With DFT (PBE), we obtain for zincblende aluminum phosphide (on the lattice of GaP) a mean distance to the nearest neighbour of 2.383 Å and a mean distance from the Al site to its 4 nearest neighbours of 2.383 Å.
Calculations on Cr₂MnP₃ [Pm] with DFT (PBE) yield a lattice constant a of 5.314 Å, a lattice constant b of 3.077 Å, a lattice constant c of 17.89 Å and a β of the conventional cell of 90.00 °.
Calculations on Sn4Si4C5Ge3 [Pm] (-0.75% biaxial strain in the (100) plane) with r2SCAN meta-GGA yield a density of states within about 0.4 eV of the Fermi level of 0.121 states/eV per atom, an energy relative to the unstrained cell of 1.395 meV/atom and a mean in-plane stress, positive in tension of -1.813 GPa.
With DFT (PBE), we obtain for CdZnTe2 [R3m] (+1% biaxial strain in the (0001) plane) a lowest optical phonon at the zone centre (negative if imaginary) of 34.97 cm⁻¹.
Calculations on CuBeN [P2₁/c] with PBE+D4 yield a hole mass (harmonic mean over directions) of 1.296 m_e.
With PET-MAD-S 1.6 (machine-learned potential), we obtain for CrB-type nickel monoboride (-0.75% uniaxial strain along [001]) a volume of 7.9 Å³/atom. Experiment gives unstrained NiB (Cmcm) a volume of 8.02 Å³/atom (diffraction).
Calculations on CuPt [P4/mmm] (at 4.5 GPa) with DFT (PBE) yield a volume of 13.6 Å³/atom.
With DFT-LDA, we obtain for Pb₂Ge₂Se₃Te₃ [Cm] (+4.5% uniaxial strain along [010]) a lattice constant a of 18.73 Å, a lattice constant b of 4.238 Å, a lattice constant c of 6.902 Å, a density of 7.421 g/cm³, a mean distance to the nearest neighbour of 2.765 Å and a shortest distance from Te to its first shell of neighbours of 2.753 Å.
With DFT (PBEsol), we obtain for Hf3SiO8 [Cmmm] a density of 9.652 g/cm³, a mean distance to the nearest neighbour of 2.061 Å, a lattice constant a of 6.850 Å, a lattice constant b of 9.840 Å, a lattice constant c of 3.530 Å and a mean distance from the Si site to its 8 nearest neighbours of 2.044 Å.
With DFT (PBEsol), we obtain for Ga₂Al₃As₅ [C2] (remark: without LO-TO splitting) a highest zone-center phonon of 352 cm-1.
With HSE06 hybrid DFT, we obtain for a 2D form of InGaSe₂ a computed smallest direct gap of 2.313 eV.
Calculations on NiAl5 [P4/mmm] with DFT (PBE) yield a lowest optical phonon at the zone centre (negative if imaginary) of 70.30 cm⁻¹.
With r2SCAN meta-GGA, we obtain for ZrTa₂W₂Cr [C2/m] a density of states within about 0.2 eV of the Fermi level of 0.453 states/eV per atom.
Calculations on tungstenite (tungsten disulfide) [P6₃/mmc] with GFN1-xTB (tight binding) (remark: doubtful: it relaxed to a cell whose proportions differ from the given one's by over 8%) yield an elastic constant C33 of 81.94 GPa, an elastic constant C44 of 12.43 GPa and a Poisson's ratio (Hill average) of 0.256.
With DFT-LDA, we obtain for YTlS2 [P63/mmc] a computed smallest direct gap of 2.325 eV.
With MACE-MPA-0 (machine-learned potential), we obtain for Ni₂RuCuAl₂ [P4̄m2] a lowest optical phonon at the zone centre (negative if imaginary) of -60.88 cm⁻¹.
With MACE-MPA-0 (machine-learned potential), we obtain for RuRhAl2 [P4/mmm] (-2% uniaxial strain along [110]) a volume of 13.4 Å³/atom.
With r2SCAN meta-GGA, we obtain for Li2V4O9 [C2/c] a largest spin moment on one atom of 1.090 μB.
With PET-OMAD-S (machine-learned potential), we obtain for TlInSeTe [Ima2] (+2% biaxial strain in the (010) plane, other dimensions held) an energy relative to the unstrained cell of 4.620 meV/atom and a mean in-plane stress, positive in tension of 1.180 GPa.
Calculations on potassium tetrafluorocobaltate(II) [Fmmm] with DFT (PBE) yield a magnetic moment of 0.00 μB/atom.
With DFT (PBEsol), we obtain for rocksalt lead telluride (+1.6% biaxial strain in the (111) plane) a volume of 33.7 Å³/atom. Experimentally, unstrained PbTe (Fm-3m) has a volume of 33.36 Å³/atom (120 K, diffraction).
Calculations on 1H-CaAlSi (+1.5% biaxial strain in the (0001) plane) with MACE-MPA-0 (machine-learned potential) yield a lowest optical phonon at the zone centre (negative if imaginary) of 93.41 cm⁻¹.
Calculations on Ta₃NbGe₄ [Pmmm] with PET-OMat-S (machine-learned potential) yield a formation energy of 0.06 eV/atom.
With PBE0@PBE, we obtain for Ba2SrSO6 [Fm-3m] a computed band gap of 6.44 eV.
With HSE06@PBE, we obtain for a 2D form of GeBiSbTe₄ (+0.5% biaxial strain in its plane) a computed smallest direct gap of 0.902 eV.
Calculations on PbSiAs2 [R3m] (+0.75% biaxial strain in the (0001) plane) with PBE+D3(BJ) yield a lowest optical phonon at the zone centre (negative if imaginary) of 40.27 cm⁻¹.
With DFT (PBEsol), we obtain for Au₂CuInSn₄ [P2/m] a density of states within about 0.2 eV of the Fermi level of 0.413 states/eV per atom.
Calculations on SnGeSiN₄ [Pm] (-2.4% biaxial strain in the (100) plane) with HSE06@PBE yield a computed band gap of 3.02 eV.
With DFT (PBEsol), we obtain for BeZn₃S₄ [P3m1] a lowest optical phonon at the zone centre (negative if imaginary) of 60.85 cm⁻¹ and a mean electronic relative permittivity of 5.828.
Calculations on indium oxide [C2/m] (-2% biaxial strain in the (100) plane) with PET-OMAD-S+D3(BJ) (machine-learned potential) yield a volume of 12.7 Å³/atom. As measured, unstrained In2O3 (R-3c) has a volume of 12.61 Å³/atom (diffraction).
Calculations on YGaAl₂N₄ [Pmmm] with DFT (PBEsol) yield an electron effective mass of 0.33 m_e.
Calculations on thallium hexachlorostannate [Fm3̄m] (+1.6% biaxial strain in the (110) plane) with PET-MAD-S 1.6 (machine-learned potential) yield an energy relative to the unstrained cell of 1.424 meV/atom and a mean in-plane stress, positive in tension of 0.501 GPa.